{"formula": "tetragonal CrTi₂O₆", "sg": "No. 136", "xc": "hybrid DFT (HSE06)", "theoretical direct gap Eg^dir [eV]": 1.74, "volumetric mass density [g/cm3]": 4.51, "ΔE vs. competing phases [meV/atom]": 77}
{"formula": "monoclinic Be₂B₂O₅", "sg": "No. 5", "xc": "r2SCANh", "theoretical direct gap Eg^dir [eV]": 8.13, "volumetric mass density [g/cm3]": 3.22, "ΔE vs. competing phases [meV/atom]": 78}
{"formula": "trigonal BaCd₂P₂", "sg": "No. 164", "xc": "HSEsol", "theoretical direct gap Eg^dir [eV]": 1.52, "theoretical band gap including spin-orbit coupling [eV]": 1.47, "volumetric mass density [g/cm3]": 5.68, "ΔE vs. competing phases [meV/atom]": -86, "expt.": "band gap 1.46 eV (powder, photoluminescence)"}
{"formula": "hexagonal Lu₃CuO₅", "sg": "No. 187", "xc": "DFT (r2SCAN)", "theoretical direct gap Eg^dir [eV]": 2.68}